Computed values

Calculations on Rh10SnGe5 [Pm] (+3% biaxial strain in the (001) plane) with DFT (PBEsol) yield a V/N of 14.5 A^3/atom.
With MACE-MPA-0 (machine-learned potential), we obtain for PbV2O6 [Pmma] a V/N of 12.5 A^3/atom.
With HSE06 hybrid DFT, we obtain for AlScHgSe$_{2}$Te$_{2}$ [C2, #5] an electron effective mass m* of 0.24 mₑ.
Calculations on CuGeF$_{6}$ [R$\bar{3}$, #148] (same cell size and shape as CuSiF$_{6}$) with r2SCAN meta-GGA yield a magnetization M of 0.12 μ_B/atom.
With PET-OMAD-S (machine-learned potential), we obtain for Cs$_{2}$SiH$_{6}$ [Fm$\bar{3}$m, #225] (remark: without LO-TO splitting) a maximum zone-center phonon frequency (no LO-TO splitting) of 1733 cm-1.
With GW (G0W0@r2SCAN), we obtain for Ge3Si3N8 [R3] a calculated minimum direct band gap of 5.112 eV.
Calculations on C$_{12}$H$_{24}$As$_{2}$Te$_{2}$ [P$\bar{1}$, #2] with r2SCAN+D3(BJ) yield a ΔE$_{f}$ of -0.04 eV/atom.
Calculations on ordered Sn$_{0.6}$Si$_{0.4}$ [R$\bar{3}$m, #166] (pressurized to 2 GPa) with HSE06 hybrid DFT (remark: doubtful) yield a calculated minimum direct band gap of 0.262 eV.
With DFT (PBEsol), we obtain for ordered Hf$_{0.25}$Zr$_{0.75}$P [P$\bar{6}$m2, #187] (P$\bar{6}$m2-type order, 20% pairs of dissimilar atoms) a ΔE$_{f}$ of -1.47 eV/atom.
Calculations on Al$_{5}$In$_{2}$Sb$_{6}$As [R3m, #160] (-1.5% biaxial strain parallel to (0001)) with r2SCAN meta-GGA yield a V/N of 29.5 A^3/atom.
Calculations on silver carbonate (Ag$_{2}$CO$_{3}$) [P2$_{1}$/m, #11] (-0.75% [100] uniaxial strain) with LAK (remark: doubtful) yield a directionally averaged hole effective mass (harmonic mean) of 1.277 mₑ.
Calculations on Fe$_{3}$As$_{2}$O$_{8}$ [P$\bar{1}$, #2] (+2% biaxial strain parallel to (001)) with PET-OMat-S (machine-learned potential) yield a V/N of 13.7 A^3/atom.
With HSE12, we obtain for Cu$_{4}$Si [I4/m, #87] a N(E) within ~0.2 eV of E$_{F}$ of 0.161 states/eV per atom.
With r2SCAN meta-GGA, we obtain for Cu$_{2}$BaO$_{2}$ [I4$_{1}$/amd, #141] (under uniaxial strain of +2% in the [100] direction, other dimensions fixed) an electron effective mass m* of 0.37 mₑ.
With MS2, we obtain for InNiSb [F-43m] a V/N of 19.5 A^3/atom.
With DFT (PBEsol), we obtain for Sc3As2S [P63/mmc] a V/N of 19.2 A^3/atom.
Calculations on Pd$_{2}$Co$_{3}$Ru$_{2}$ [C2/m, #12] with r2SCAN meta-GGA (remark: doubtful: it includes the strain energy of another functional's geometry) yield a ΔE$_{f}$ of 0.18 eV/atom.
As measured, C9H6CrO3 (P21/m) at ambient pressure has a volume of 11.10 Å³/atom (100 K, diffraction). Calculations on benzene chromium tricarbonyl (C$_{9}$H$_{6}$CrO$_{3}$) [P2$_{1}$/m, #11] (pressurized to 1 GPa) with rVV10 yield a V/N of 10.1 A^3/atom.
In the lab, MgO (Fm-3m) shows a band gap of 7.6 eV. With QSGW, we obtain for MgO [Fm-3m] a calculated bandgap energy of 8.95 eV.
Calculations on TiVSe$_{3}$Te [Pm, #6] with r2SCAN+D3(BJ) yield a magnetization M of 0.22 μ_B/atom.
Measurements on PbMoO4 (I41/a) at ambient pressure find a volume of 14.90 Å³/atom (diffraction). Calculations on lead molybdate (PbMoO$_{4}$) [I4$_{1}$/a, #88] (pressurized to 16 GPa) with PET-MAD-S 1.6 (machine-learned potential) yield a V/N of 12.7 A^3/atom.
Calculations on Zn$_{6}$AgNiRh$_{4}$ [I4/mmm, #139] with r2SCAN meta-GGA yield a N(E) within ~0.4 eV of E$_{F}$ of 0.394 states/eV per atom.
Calculations on Ga$_{4}$AuAgPt$_{2}$ [Pm, #6] (+2% (010) biaxial strain, out-of-plane dimension fixed) with DFT (PBEsol) (remark: doubtful) yield an E(ε) − E(0) of 11.39 meV atom⁻¹.
Calculations on MnAg$_{2}$MgO$_{4}$ [P2/m, #10] with HSE06 hybrid DFT yield a V/N of 11.9 A^3/atom.